DFT results

At the DFT-LDA level, cubic gallium nitride shows a V/N of 11.2 Å3/atom. In experiments on GaN (P63mc), the volume is 11.52 Å³/atom (diffraction).
At the DFT (PBEsol) level, a sheet of Zr₃Cl₄F₂ (εyy = +1.5%, other strain components zero, y in-plane and ⊥ shortest lattice vector) shows a conduction band minimum below the vacuum level of 2.92 eV.
According to r2SCAN meta-GGA, Mg3FeSi2O8 (Pmc21) has a longest center-to-vertex distance in the Mg coordination polyhedron of 2.204 Å.
At the DFT (PBE) level, rock-salt titanium monoboride (Fm3̄m) shows a calculated electronic band gap of 0.00 eV. In experiments on TiB (Pnma), the band gap is 0 eV (a metal, no gap).
According to DFT (PBEsol), Al₄GaInN₆ (P3m1) (under 7.5 GPa pressure) has a length of lattice vector a of 3.145 Å, a unit cell dimension c of 15.38 Å, a crystallographic density Dx of 4.745 g/cc, a mean NN distance of 1.892 Å, a distance from nitrogen to the closest atom in its first coordination shell of 1.851 Å and a longest center-to-vertex distance in the N coordination polyhedron of 2.043 Å.
According to r2SCAN+rVV10, Ti3Mo3Co7 (R3m) (-0.75% biaxial strain in the (11-20) plane) has a density of states N(E) averaged over approximately EF ± 0.4 eV of 1.250 states/eV per atom, an elastic strain energy of 2.001 meV atom⁻¹ and an average in-plane normal stress (+ tensile, − compressive) of -3.557 GPa.
According to PBE0@PBE, Be4TeO7 (F-43m) (at 12 GPa) has a calculated electronic band gap of 4.51 eV.
According to MACE-MPA-0+D3(BJ) (machine-learned potential), Zn₃CaO₄ (Amm2) (ε_biax = -2% in the (010) plane) has an elastic strain energy of 6.051 meV atom⁻¹ and an average in-plane normal stress (+ tensile, − compressive) of -3.507 GPa.
According to mBJ, Sc₃InO₆ (R3) (ε_biax = +2% in the (0001) plane) has a calculated direct band gap of 5.314 eV.
At the r2SCAN meta-GGA level, NiAs-type molybdenum mononitride shows a V/N of 10.0 Å3/atom. In experiments on MoN (P63mc), the volume is 10.01 Å³/atom (diffraction).
According to DFT (PBE), CoPtCuNi (P4mm) (on the lattice of CoPtPdNi) has a ħω_p,c of 4.850 eV, a ρ0λ averaged over transport directions of 7.768 10⁻¹⁶ Ω m², an in-plane ρ0 × λ (⊥ c) of 6.829 10⁻¹⁶ Ω m² and a ρ × λ parallel to the c axis of 10.71 10⁻¹⁶ Ω m².
At the DFT (PBE) level, BiLiO₂ (R3̄m) shows an E_form of -1.30 eV per atom.
According to PET-MAD-S 1.6 (machine-learned potential), ZnHgS₂ (P3m1) has a V/N of 22.7 Å3/atom.
According to PET-OMat-S (machine-learned potential), Ta2NbVO10 (Pm) (-1.6% biaxial strain in the (001) plane) has a V/N of 13.7 Å3/atom.
According to DFT (PBE), GeSiO₄ (P321) (ε_biax = -1.6% in the (0001) plane) has a harmonic average of the effective mass of holes over crystal directions of 2.194 m_e, an elastic strain energy of 2.274 meV atom⁻¹ and an average in-plane normal stress (+ tensile, − compressive) of -1.158 GPa.
According to MACE-MPA-0 (machine-learned potential), quaternary Heusler CoFeRuSi has an incompressibility of 241 GPa.
According to PBE+SOC, galena (lead sulfide) (Fm3̄m) has a V/N of 26.8 Å3/atom. In the lab, it shows a volume of 25.98 Å³/atom (200 K, diffraction).
According to PET-OMat-S+D3(BJ) (machine-learned potential), InTaCl8 (P2) has a modulus of rigidity (Hill average) of 5.26 GPa, an E_VRH of 13.24 GPa and a ν (Hill average) of 0.257.
At the DFT (PBEsol) level, SnBaGe₃O₉ (P6̄c2) (under 4 GPa pressure) shows a conduction-band effective mass of 0.38 m_e.
According to PET-MAD-S 1.6 (machine-learned potential), Nb3Al3C5 (P63/mmc) has a single-crystal elastic constant C44 of 160.5 GPa, a ν (Hill average) of 0.234, an isotropic aggregate VP of 8.329 km s⁻¹, a speed of sound (shear waves, polycrystal) of 4.911 km s⁻¹ and a Debye temperature (elastic) of 721.6 K.
According to DFT (PBE), MoWS₃Se (P3m1) (+3% (0001) biaxial strain, out-of-plane dimension fixed) has a calculated electronic band gap of 0.52 eV.
At the PET-OMAD-S (machine-learned potential) level, 2H-copper gallium oxide (P6₃/mmc) (ε_biax = -1% in the (0001) plane) shows an elastic strain energy of 1.934 meV atom⁻¹ and an average in-plane normal stress (+ tensile, − compressive) of -2.917 GPa.
At the Stillinger-Weber (force field) level, wurtzite zinc telluride (P6₃mc) shows a lowest optical phonon frequency at Γ (imaginary shown as negative) of 58.58 cm^-1.
According to revPBE, a sheet of GeBi2Te4 (+3% biaxial strain in its plane) (remark: doubtful) has an ionization potential of 4.67 eV.
According to DFT (PBEsol), Ni₃PtGeSi₃ (Pm) has a density of states N(E) averaged over approximately EF ± 0.2 eV of 0.311 states/eV per atom.
According to DFT (PBEsol), GaIn₂P₃ (P3m1) (-0.75% [0001] uniaxial strain) has a mean lateral strain ε_lat of 0.179 %.
At the DFT (PBEsol) level, Ni₂SeO (P4/mmm) (under 5 GPa pressure) shows a density of states N(E) averaged over approximately EF ± 0.2 eV of 0.865 states/eV per atom and a Fermi-surface average of vF of 4.674 10⁵ m/s.
At the r2SCAN+rVV10 level, MgSnSTe (R3m) (ε_biax = -0.5% in the (0001) plane) shows a V/N of 25.4 Å3/atom.
At the MACE-MPA-0 (machine-learned potential) level, Ni₂PI (R3̄m) (remark: doubtful: it relaxed to a cell whose proportions differ from the given one's by over 8%) shows a lowest optical phonon frequency at Γ (imaginary shown as negative) of -46.95 cm^-1.
At the r2SCAN meta-GGA level, Ba₄As₃ (I4̄3d) shows a crystallographic density Dx of 5.174 g/cc, a mean NN distance of 3.316 Å, a length of lattice vector a of 9.979 Å and an average nearest-neighbor distance at the 8-coordinate As site of 3.459 Å.
At the DFT (PBEsol) level, BeTa₂ (I4/mcm) (lattice parameters set to Ta₂Si values) shows a mean NN distance of 2.592 Å and an average nearest-neighbor distance at the 10-coordinate Be site of 2.606 Å.
At the DFT (PBEsol) level, InGaN2 (Cm) shows a V/N of 13.3 Å3/atom.